Simulation summary

Within DFT-r2SCAN, KMnAlAs2 (space group I-4m2) is found to have a max. atomic moment of 3.90 μ_B, a magnetisation μ_0M of 0.00 T and an energy of the lowest non-ferromagnetic order relative to the ferromagnetic state of -247.4 meV per magnetic atom. Mg2TaN3 (space group P31) was studied in DFT-r2SCAN, where its magnetic moment per atom equals 0.00 μ_B/atom. Hg3AsSe4Br (space group P63mc) was studied in r2SCAN+D4, where its V/N equals 27.9 Å^3/atom. Within DFT-PBE, Ba2MnSbO6 (space group I4/mmm) is found to have a formation energy from the elements of -2.12 eV atom⁻¹. Within DFT-r2SCAN, Mn2Rh2B (space group P4/mmm) is found to have a formation energy from the elements of -0.05 eV atom⁻¹. YCu3Al4O12 (space group Im-3) was studied in DFT-r2SCAN, where its compression modulus equals 234 GPa. Within DFT-r2SCAN, K3Cu4F12 (space group I4mm) is found to have a max. atomic moment of 1.07 μ_B, a magnetisation μ_0M of 0.02 T, an abs(P(E_F)) of 55 % and an energy of the lowest non-ferromagnetic order relative to the ferromagnetic state of -12 meV per magnetic atom. Within DFT-PBE, WSe2 (space group Pnma) is found to have a calculated band gap E_g of 0.00 eV. In experiments on WSe2 (2H, P63/mmc), the band gap is 1.3 eV (time-resolved ARPES). Lu2WO6 (space group Fddd) was studied in DFT-HSE06, where its calculated band gap E_g equals 4.34 eV. Within DFT-r2SCAN, GdPdAl3 (space group I4mm) is found to have a formation energy from the elements of -0.71 eV atom⁻¹. Mn2Co3NiSi2 (space group P42/mcm) was studied in DFT-r2SCAN, where its max. atomic moment equals 3.28 μ_B, its magnetisation μ_0M equals 1.39 T, its abs(P(E_F)) equals 67 % and its energy of the lowest non-ferromagnetic order relative to the ferromagnetic state equals 141 meV per magnetic atom. VIBr (space group Pna21) was studied in DFT-r2SCAN, where its V/N equals 28.3 Å^3/atom. CsNiCrF6 (space group Imma) was studied in r2SCAN+U, where its mass density equals 4.34 g/cm^3 and its decomposition energy (negative if stable) equals -28 meV/atom. Within an independent-particle absorption spectrum (r2SCAN, shifted to HSE06's gap), Mg2CoH5 (space group I4mm) (gap: HSE06, wavelength: 589, thickness: 500) is found to have a calculated energy of the absorption threshold above the fundamental gap of 1.62 eV, a spread of the absorption onset energy E_onset between polarisations of 0.07 eV, an abs. coeff. (589 nm) of 0.00 per μm, a photovoltaic efficiency limit for an absorber thickness of 500 nm of 2.8 %, a n(589 nm) of 2.67 and a birefringence at 589 nm of 0.494. Within DFT-r2SCAN, AgAsSe2 (space group Cc) is found to have a mass density of 5.93 g/cm^3, a decomposition energy (negative if stable) of 24 meV/atom and a cohesive energy of 2.83 eV atom⁻¹. Within DFT-r2SCAN, HgAl2Se4 (space group I-42m) is found to have a magnetic moment per atom of 0.00 μ_B/atom. MnMo2O4 (space group Ima2) was studied in DFT-r2SCAN, where its mass density equals 6.67 g/cm^3, its decomposition energy (negative if stable) equals 84 meV/atom and its cohesive energy equals 5.56 eV atom⁻¹. Within r2SCAN+U, IrVF6 (space group R-3) is found to have a mass density of 6.06 g/cm^3 and a decomposition energy (negative if stable) of 16 meV/atom. Within DFT-HSE06, Rb3KNa2P2 (space group P-3m1) is found to have a calculated minimum direct energy gap of 0.93 eV. Within DFT-r2SCAN, GaTi2TaO8 (space group Pmmm) is found to have a formation energy from the elements of -2.95 eV atom⁻¹. Within DFT-r2SCAN, Mo2N (space group Fd-3m) is found to have a magnetic moment per atom of 0.00 μ_B/atom. Within r2SCAN+U, ZnFeSn2O6 (space group P1) is found to have a V/N of 11.6 Å^3/atom. Within DFT-r2SCAN, YPdSb (space group P63mc) is found to have a shear modulus of 44 GPa and a Young's modulus (Y) of 115 GPa. Within r2SCAN+U, Na2Fe5F12 (space group P-1) (remark: the magnetic order is undecided) is found to have a max. atomic moment of 3.45 μ_B, a magnetisation μ_0M of 0.88 T and an energy of the lowest non-ferromagnetic order relative to the ferromagnetic state of 0.0 meV per magnetic atom.